{"formula": "Zr4N3", "sg": "Cmmm, orthorhombic", "xc": "PBEsol", "volume per atom [Å³/atom]": 13.5}
{"formula": "K2Se5", "sg": "C2/m", "case": "at 2 GPa", "xc": "r²SCAN", "volume per atom [Å³/atom]": 26.9}
{"formula": "IrNi3Ge2Si2", "sg": "Pm, monoclinic", "xc": "MACE-MPA-0 (machine-learned potential)", "volume per atom [Å³/atom]": 13.5}
{"formula": "CsCN", "sg": "Cc, monoclinic", "case": "pressure: 0.5 GPa", "xc": "PBEsol", "volume per atom [Å³/atom]": 29.4}
{"formula": "In4SnC2Te", "sg": "P-6m2, hexagonal", "xc": "PET-MAD-S 1.6 (machine-learned potential)", "volume per atom [Å³/atom]": 20.1}
{"formula": "Ti3Cu", "sg": "Pm-3m, cubic", "xc": "optB88-vdW", "volume per atom [Å³/atom]": 15.5, "experiment": "Ti3Cu (P4/mmm): volume 15.53 Å³/atom (diffraction)"}
{"formula": "Pb3CdSe4", "sg": "Amm2, orthorhombic", "xc": "rev-vdW-DF2", "volume per atom [Å³/atom]": 27.7}
{"formula": "3R-WS2", "sg": "R3m", "xc": "rev-vdW-DF2", "volume per atom [Å³/atom]": 18.0, "experiment": "volume 17.74 Å³/atom (diffraction)"}
{"formula": "MgZrPdHg", "sg": "F-43m, cubic", "xc": "MS-B86bl", "volume per atom [Å³/atom]": 18.9}
{"formula": "AgCd2GaO4", "sg": "Aem2, orthorhombic", "xc": "PBEsol", "volume per atom [Å³/atom]": 14.8}
{"formula": "CrPt2Al4", "sg": "R-3m, rhombohedral", "xc": "MACE-MPA-0 (machine-learned potential)", "volume per atom [Å³/atom]": 15.5}
{"formula": "Mg4CuZnGa2", "sg": "R-3m", "xc": "r²SCAN", "volume per atom [Å³/atom]": 17.2}